Within GGA-PBEsol, Si2 Zr3 (space group P4/mbm) (wavelength: 633, thickness: 10) is found to have a plasma energy (minimum over polarisation directions) of 3.54 eV, a reflectance R at λ = 633 nm of 52 %, a quasi-static Q_LSPR (−ε1/ε2) at 633 nm of 0.00, a L* colour parameter of 75, a CIELAB red–green component of 1 and a CIE b* of 4. Within r2SCAN+rVV10, SrCuSbOSe2 (space group P21/m) is found to have a volume of 20.8 Å³/atom. Ge1 H1 Si1 (space group P3̄m1) was studied in r2SCAN+rVV10, where its volume equals 17.5 Å³/atom. monoclinic LaNbO₄ was studied in r2SCAN meta-GGA, where its total (electronic + ionic) dielectric constant equals 23.7. In experiments on it, the static permittivity is 19.3 (microwave dielectric ceramic). Ba1 Ho2 Ni1 O5 (space group Immm) was studied in r2SCAN meta-GGA, where its volume equals 13.4 Å³/atom. In experiments on it, the volume is 13.48 Å³/atom (diffraction). Hg2GeSe2S2 (space group C2) was studied in r2SCAN meta-GGA, where its volume equals 25.6 Å³/atom. Within HSE06 hybrid DFT, LaPaO4 (space group R-3m) is found to have a calculated band-gap energy of 4.97 eV. Cl2 F12 Sr7 (space group P6̄) was studied in r2SCAN meta-GGA, where its total (electronic + ionic) dielectric constant equals 9.1. Si2(CN2)N2 (space group Aea2) was studied in HSE06 hybrid DFT, where its calculated band-gap energy equals 5.79 eV. F3 Na7 Te2 (space group P4/mmm) was studied in a learned potential, on a structure that the potential relaxed and DFT didn't, where its volume of the MLFF-optimized structure without DFT optimization equals 19.28 Å³/atom, its ΔEf with both energy and relaxation from an ML potential instead of DFT equals -2.007 eV/atom and its MLP-predicted formation energy with respect to competing phases for a structure relaxed by the MLP only, without DFT equals 36 meV/atom. Within r2SCAN meta-GGA, TlPo (space group Fm-3m) is found to have a volume of 35.0 Å³/atom. tetragonal scheelite BiVO₄ was studied in evGW0, where its calculated band-gap energy equals 3.83 eV. Within r2SCAN meta-GGA, Ac1 Ba1 H3 (space group P3m1) is found to have a calculated band-gap energy of 0.00 eV. As1 O6 Sb3 (space group P1̄) was studied in r2SCAN meta-GGA, where its ε∞ (r2SCAN) equals 4.47. H2 Rb1 S2 Tl1 (space group Pm) was studied in HSE06 hybrid DFT, where its calculated band-gap energy equals 2.14 eV. 2H-ZnSe was studied in r2SCAN meta-GGA, where its calculated density equals 5.26 g/cm³, its ΔE vs. competing phases equals -523 meV/atom and its cohesion energy equals 2.85 eV/atom. When it is measured, the density is 5.266 g/cm³ (wurtzite). When ZnSe (F-43m) is measured, the cohesive energy is 2.58 eV per atom (bulk 3D crystal). Li5Mn2O2F5 (space group I4/mmm) was studied in r2SCAN+U, where its calculated density equals 3.48 g/cm³ and its ΔE vs. competing phases equals 47 meV/atom. Within r2SCAN meta-GGA, calcium ferrite-type SrSc₂O₄ is found to have a magnetic moment of 0.00 μ_B/atom. Cu1 K1 S2 Te1 Th1 (space group Cmcm) (gap: HSE06, wavelength: 589, thickness: 500) was studied in r2SCAN with independent particles and HSE06's gap, where its electronic contribution to the relative permittivity at the independent-particle level equals 5.68. Within a calculation of effective masses (r2SCAN on HSE06's structure, without spin-orbit coupling), Ba2 Nb1 O6 Y1 (space group Fm3̄m) is found to have a lowest hole effective mass in any crystal direction of 2.19 m_e, a largest principal effective mass of holes of 2.19 m_e, an energy separation to the next band at the valence band maximum of 0.00 eV, a minimum CB to CB+1 separation ΔE_min around the CBM of 0.00 eV and a minimum VB1–VB2 splitting over states near the VBM of 0.00 eV. Lu1 Pt1 Sn1 (space group P6̄2m) was studied in anisotropic Eliashberg theory in PBEsol, where its Tc (aniso. Eliashberg) equals 0.0 K. SrNi2Si (space group P63/mmc) was studied in r2SCAN meta-GGA, where its E_form equals -0.49 eV/atom. Within r2SCAN meta-GGA, Al1 O4 Rb1 Ti1 (space group C2) is found to have a magnetic moment of 0.00 μ_B/atom. Within r2SCAN meta-GGA, NaSrNi2N2 (space group P-4m2) is found to have a magnetic moment of 0.00 μ_B/atom. Within Boltzmann equation in PET-MAD, on a structure that the potential relaxed and DFT didn't, SrIF (space group P4/nmm) (temperature: 300) is found to have a coherence (tunnelling) conductivity normalised to total κL at 300 K (BTE, MLIP force constants) of 4 %, a four-phonon scattering fraction for heat-carrying phonons at 300 K (BTE, MLIP) of 7 % and a thermal-conductivity-weighted median phonon mean free path at 300 K from the BTE with a machine-learning interatomic potential of 13.9 nm. N5 Nb2 Ta1 (space group Cmc2₁) was studied in the Wannier-Mott model (on r2SCAN's masses and permittivity), where its effective Bohr radius of the Mott-Wannier exciton equals 21.0 Å and its Wannier-Mott exciton binding energy equals 0.031 eV. Within r2SCAN+rVV10, averaged at 300 K, Cd2 Mg1 Mn1 Te4 (space group I4̄2m) is found to have a direction-averaged hole mass of 0.94 m_e. K2 N4 O3 (space group Amm2) was studied in r2SCAN, of the electrons alone, at long wavelengths, where its index of refraction equals 1.517 and its birefringence Δn equals 0.302. RbSH (space group P4/nmm) was studied in r2SCAN+rVV10, where its E_form equals -0.90 eV/atom. In the lab, RbSH (R-3m) shows a formation enthalpy of -62.4 kcal/mol, or -0.902 eV/atom (298 K). CaMgAu (space group I4/mmm) was studied in GGA-PBEsol, where its magnetic moment equals 0.00 μ_B/atom. Bi4 Na5 (space group Immm) was studied in r2SCAN+rVV10, from the optical spectrum, where its intraband plasma frequency equals 5.40 eV. Mg1 Mn1 S4 (space group P2₁/c) was studied in r2SCAN meta-GGA, where its calculated density equals 3.05 g/cm³, its ΔE vs. competing phases equals 37 meV/atom and its cohesion energy equals 3.71 eV/atom.